First-principles data

orthorhombic RbHS (rubidium bisulfide) (Cmcm, no. 63), constrained to the KHS lattice / mBJ / theoretical direct gap Eg,dir: 5.282 eV
monoclinic Hf3Ca2O8 (C2/m, no. 12), +0.75% shear, axes [100] and [010] / TPSSh / theoretical direct gap Eg,dir: 5.411 eV
tetragonal CdAg2S4 (I41/a, no. 88) / hybrid DFT (HSE06) / theoretical direct gap Eg,dir: 0.585 eV
Pb3MgS4 (Amm2) / GW (G0W0@PBE) / theoretical direct gap Eg,dir: 1.425 eV
rhombohedral Ba4N2HBr (R-3m, no. 166), +0.75% isotropic strain within the (0001) plane / DFT-PBEsol / theoretical direct gap Eg,dir: 1.036 eV
trigonal ZnHgCd4Te6 (P3m1, no. 156) / B3LYP / theoretical direct gap Eg,dir: 1.104 eV
cadmoselite (cadmium(II) selenide), +1.6% isotropic strain within the (11-20) plane / TASK / theoretical direct gap Eg,dir: 1.875 eV [experiment: unstrained CdSe (α, P63mc): band gap 1.74 eV (298 K)]
orthorhombic Ta2Ba2O7 (Imma, no. 74) / hybrid DFT (HSE06) / theoretical direct gap Eg,dir: 4.777 eV
cubic calcium zirconium hexafluoride, +2.4% isotropic strain within the (001) plane / hybrid DFT (HSE06) / theoretical direct gap Eg,dir: 9.077 eV
tetragonal Rb2SBr4 (I4/mmm, no. 139) / GW (G0W0@PBEsol) / theoretical direct gap Eg,dir: 4.119 eV
SnGeO4 (I-4m2), +2% biaxial strain in the (001) plane, other dimensions held / DFT (r2SCAN) / theoretical direct gap Eg,dir: 2.279 eV
rhombohedral SnZnNa2Cl6 (R3, no. 146) / r²SCANh / theoretical direct gap Eg,dir: 4.146 eV
Ca4TiN4 (P-1) / DFT-PBEsol / theoretical direct gap Eg,dir: 1.695 eV
WMoS3Se (P3m1), +3.6% uniaxial strain along [0001] / DFT (LDA) / theoretical direct gap Eg,dir: 1.220 eV
monoclinic Sr2Sb2O2S3 (C2/m, no. 12), +2.4% isotropic strain within the (001) plane / GW (G0W0@r²SCAN) / theoretical direct gap Eg,dir: 1.978 eV [experiment: unstrained Sr2Sb2O2S3 (P21/c): band gap 2.44 eV (powder, diffuse reflectance)]
monoclinic BiSc3SeTe5 (Cm, no. 8) / hybrid DFT (HSE06) / theoretical direct gap Eg,dir: 1.402 eV
monoclinic MgCaSrS3 (C2/c, no. 15), constrained to the SrCaMgSe3 lattice / hybrid DFT (HSE06) / theoretical direct gap Eg,dir: 3.450 eV
cubic ordered Cd0.25Zn0.75O (P-43m, no. 215), constrained to the MgZn3O4 lattice / WC / theoretical direct gap Eg,dir: 0.341 eV [experiment: Cd0.25Zn0.75O (alloy, P63mc): band gap 2.46 eV (film, near-band-edge luminescence)]
tetragonal HgTl2SiSe4 (I-42m, no. 121) / DD-RSH-CAM / theoretical direct gap Eg,dir: 1.672 eV
ZnSiN2 (I-42d), at 10 GPa / DFT-PBEsol / theoretical direct gap Eg,dir: 3.326 eV
orthorhombic CuLi4NBrCl (Imm2, no. 44), +1% (010) biaxial strain, out-of-plane dimension fixed / hybrid DFT (HSE06) / theoretical direct gap Eg,dir: 2.503 eV
In3Ga2Al2P7 (I-4m2), on the lattice of In3Ga2Al2As7 / hybrid DFT (HSE06) / theoretical direct gap Eg,dir: 1.448 eV
SrCaNBr (R-3m), on the lattice of SrCaNI / revTPSS / theoretical direct gap Eg,dir: 1.885 eV
monoclinic AgNaF2 (P21/m, no. 11), uniaxial strain ε = +1% along [100] / r²SCAN+D3(BJ) / theoretical direct gap Eg,dir: 1.806 eV